Simulation summary

carbon [Fd-3m] by DFT (LDA) => bulk elastic modulus 469 GPa [experimental value: bulk modulus 443 GPa (diamond, 298 K)]
AgCuCl2 [P3m1], (0001) biaxial strain, ε = +1.2% by MACE-MPA-0+D3(BJ) (machine-learned potential) (remark: without LO-TO splitting) => ω_max(Γ) 253 cm⁻¹
MnP-type nickel monosilicide, (100) biaxial strain, ε = -0.5% by GFN1-xTB (tight binding) (remark: doubtful: it relaxed to a cell whose proportions differ from the given one's by over 8%) => atomic volume 14 Å³/atom [experimental value: unstrained NiSi (Pnma): volume 12.15 Å³/atom (diffraction)]
In5GaSbAs5 [Cm] by DFT-PBEsol => ρ 5.577 g/cm^3, mean distance to the closest neighbouring atom 2.593 Å, lattice parameter a 16.00 Å, unit cell dimension b 4.296 Å, c 10.27 Å, conventional-cell β 105.9 deg
high cristobalite (silica), +1% biaxial (111) strain at constant perpendicular cell length by PET-OMAD-S+D3(BJ) (machine-learned potential) => lowest zone-center optical phonon frequency (negative if imaginary) -47.24 cm⁻¹
CaZnO2 [P-6m2] by MACE-MPA-0 (machine-learned potential) (remark: without LO-TO splitting) => ω_max(Γ) 484 cm⁻¹
Ti3C2Al [P63/mmc] by DFT-PBEsol => ρ 4.338 g/cm^3, mean distance to the closest neighbouring atom 2.215 Å, lattice parameter a 3.050 Å, c 18.50 Å, average distance from the Al site to its 6 nearest neighbors 2.878 Å [experimental value: density 4.2 g/cm³ (312 MAX phase), a = 3.08, c = 18.58 Å]
tin selenide, free-standing 2D crystal by HSEsol => conduction band minimum below the vacuum level 3.4 eV
lithium indium tungstate [P2] by DFT-PBEsol (remark: doubtful) => m_h* (harmonic average over directions) 2.646 m₀
LuAgZnP2 [P3m1] by DFT-PBEsol => elastic Debye temperature θ_D 311.5 K
willemite-II silicon nitride, (111) biaxial strain, ε = +3% by GFN1-xTB (tight binding) => energy difference ΔE with respect to the unstrained lattice 24.46 meV/atom, average in-plane stress (tensile positive) 12.14 GPa
CaMn2Se3 [P-3m1] by PBE+D2 (remark: not the ground state) => DOS near E_F (about ±0.2 eV) 0.223 states/eV per atom, degree of spin polarisation around E_F 23.04 %, largest local magnetic moment (spin contribution) 4.306 Bohr magnetons